MACE-MPA-0 (machine-learned potential) predicts that RuPtNi6Si8 (Pm) has an E_form of -0.54 eV per atom.
GGA-PBE gives Cd2SiO4 (cadmium orthosilicate) (#122) (in the Zn2SiO4 lattice) a mean nearest-neighbour (NN) spacing of 1.758 Å and a mean distance d_avg of the 4 nearest atoms from the Cd site of 2.119 Å.
PET-MAD-S 1.6 (machine-learned potential) gives CNTaW (#8) a volume of 10.7 Å³ per atom.
GFN1-xTB (tight binding) gives In6PNAs4 (Pmm2) (-2.4% biaxial strain in the (001) plane) a volume of 24.9 Å³ per atom.
As measured, unstrained BaTiO3 (cubic, Pm-3m) has a Young's modulus of 120 GPa (ceramic, above Tc), a C11 of 214 GPa, a C12 of 140 GPa and a C44 of 108 GPa (single crystal, paraelectric phase). As measured, unstrained BaTiO3 (tetragonal, P4mm) has a shear modulus of 67 GPa (polycrystal, 293 K, isotropic average from single-crystal data). GGA-PBE gives BaTiO3 (barium metatitanate) (#221) (in the BaSnO3 lattice) a G_VRH of 69.08 GPa, an isotropic Young's modulus in the Voigt–Reuss–Hill (VRH) scheme of 162.1 GPa, a stiffness matrix element C11 of 139.4 GPa, a stiffness matrix element C12 of 54.42 GPa and a stiffness matrix element C44 of 95.64 GPa.
In experiments on unstrained TiO2 (anatase, I41/amd), the smallest direct gap is 3.5 eV. HSE gives TiO2 (titanium(IV) oxide) (#180) ((11-20)-plane biaxial strain: -1.5%) a theoretical min. direct gap of 5.223 eV.
PBE+U predicts that EuLiP (#62) has a largest on-site spin moment of 6.730 μ_B.
GGA-PBE predicts that Ge3Si2Sn (#44) ((001)-plane biaxial strain: +2.4%, cell clamped out of plane) has a frequency of the lowest Γ-point optical mode (negative values denote imaginary frequencies) of 67.97 cm^-1.
r²SCAN gives Ta7NbC2N2 (Pm) (-3.6% biaxial strain in the (010) plane) a longest C bond length in the first coordination shell of 2.182 Å and a strain component in the direction normal to (010) of 2.782 %.
SCAN gives CoGe2Ti (#31) a density of states within about 0.2 eV of the Fermi energy of 0.570 states/eV per atom.
PBE+D3(BJ) predicts that CdIn2Se4 (cadmium indium selenide) (#121) has a volume of 28.5 Å³ per atom.
LDA gives In2NP (#156) (at p = 1.5 GPa) a unit-cell edge length a of 3.770 Å, a lattice parameter c of 18.80 Å, a ρ_calc of 5.914 g/cc and a mean nearest-neighbour (NN) spacing of 2.254 Å.
GGA-PBEsol gives HgPbSeTe (#160) a density of states within about 0.2 eV of the Fermi energy of 0.272 states/eV per atom and a mean Fermi velocity ⟨vF⟩ of 6.073 10⁵ m/s.
When K2PtBr6 (Fm-3m) is measured, the volume is 30.80 Å³/atom (diffraction). PET-OMat-S (machine-learned potential) gives vacancy-ordered double perovskite dipotassium hexabromoplatinate a volume of 32.8 Å³ per atom.
r²SCAN predicts that ordered CdSe0.75Te0.25 (#156) (uniaxial [0001] strain of -3%) (remark: without LO-TO splitting) has a highest Γ-point phonon frequency of 196 cm^-1.
GGA-PBEsol gives antifluorite dipotassium selenide (#225) ((001)-plane biaxial strain: +3%) a total (electronic + ionic) dielectric constant of 6.6.
Experimentally, unstrained SnTe (cubic, Fm-3m) has a bulk modulus of 43.3 GPa (single crystal, 250 K, from single-crystal elastic constants). LDA gives SnTe (Fm-3m) (on the lattice of GeTe) a B0 of 99 GPa.
MACE-MPA-0+D3(BJ) (machine-learned potential) gives monoclinic AlGaO3 ((010)-plane biaxial strain: +2.4%) an E_strained − E_unstrained of 12.78 meV per atom and an average in-plane stress (σxx + σyy)/2 (tensile > 0) of 8.104 GPa.
GGA-PBE predicts that Mg2Cd4ZnHgTe8 (Imm2) (+1% biaxial strain in the (001) plane) has a theoretical E_gap of 0.55 eV.
SevenNet-0+D3(BJ) (machine-learned potential) predicts that ordered AlSe0.75S0.25 (#156) (in the Ga4Se3S lattice) (remark: without LO-TO splitting) has a highest Γ-point phonon frequency of 481 cm^-1.
In the lab, unstrained HgSe (zincblende, F-43m) shows a = 6.08 Å and a density of 8.27 g/cm³. r²SCAN gives tiemannite (mercury(II) selenide) ((111)-plane biaxial strain: -2.4%) a unit-cell edge length a of 6.133 Å, a ρ_calc of 8.060 g/cc, a mean nearest-neighbour (NN) spacing of 2.650 Å, a shortest center-to-vertex distance in the Hg coordination polyhedron of 2.650 Å, a longest Hg bond length in the first coordination shell of 2.660 Å and a strain component in the direction normal to (111) of 2.292 %.
Experimentally, unstrained BaCu3H2O10V2 (C2/m) has a volume of 11.64 Å³/atom (diffraction). PET-MAD-S 1.6 (machine-learned potential) predicts that vesignieite BaCu3H2O10V2 (#12) ((010)-plane biaxial strain: +1%) has a volume of 11.8 Å³ per atom.
GGA-PBE gives Al3Cu4PtRu4 (#8) a volume of 13.5 Å³ per atom.
GFN1-xTB (tight binding) predicts that a 2D sheet of WS2 (tungsten(IV) sulfide) (in-plane εxx = εyy = +3%) has an E_strained − E_unstrained of 22.01 meV per atom and an average in-plane stress (tensile positive) of 3.739 N/m.
GW (G0W0@PBE) predicts that C2HfSi (#160) has a theoretical E_gap of 1.69 eV.
As measured, BiVO4 (Pbcn) has a volume of 13.51 Å³/atom (diffraction). WC gives BiVO4 (bismuth vanadium tetraoxide) (#115) a volume of 11.7 Å³ per atom.
r²SCAN gives C4Nb2TaTi (#10) (uniaxial [010] strain of +3.6%) a unit-cell edge length a of 5.397 Å, a cell length b of 3.252 Å, a lattice parameter c of 5.406 Å, a ρ_calc of 8.600 g/cc, a mean nearest-neighbour (NN) spacing of 2.200 Å and a shortest center-to-vertex distance in the Ti coordination polyhedron of 2.186 Å.
GGA-PBEsol predicts that AuZn2 (I4/mmm) has a volume of 15.0 Å³ per atom.
LDA gives ordered Sc0.5Al0.5N (#123) ((110)-plane biaxial strain: -0.8%) a direction-averaged hole mass mh (harmonic mean) of 0.245 m0, an E_strained − E_unstrained of 1.983 meV per atom and an average in-plane stress (σxx + σyy)/2 (tensile > 0) of -4.176 GPa.
r²SCAN gives NbSi6TiV (#3) a ρ_calc of 4.848 g/cc, a mean nearest-neighbour (NN) spacing of 2.517 Å, a unit-cell edge length a of 4.667 Å, a cell length b of 6.484 Å, a lattice parameter c of 4.691 Å and a ∠(a, c) of the conventional cell of 119.7 °.
revPBE gives MnO6Pb2Ti (#123) (remark: doubtful: it includes the strain energy of another functional's geometry) an E_form of -1.64 eV per atom.
GGA-PBEsol gives matlockite-type yttrium oxide chloride a frequency of the lowest Γ-point optical mode (negative values denote imaginary frequencies) of 98.52 cm^-1, an average high-frequency dielectric constant of 4.423, a static refractive index n(0) averaged over directions of 2.103 and an extraordinary minus ordinary refractive index of -0.063.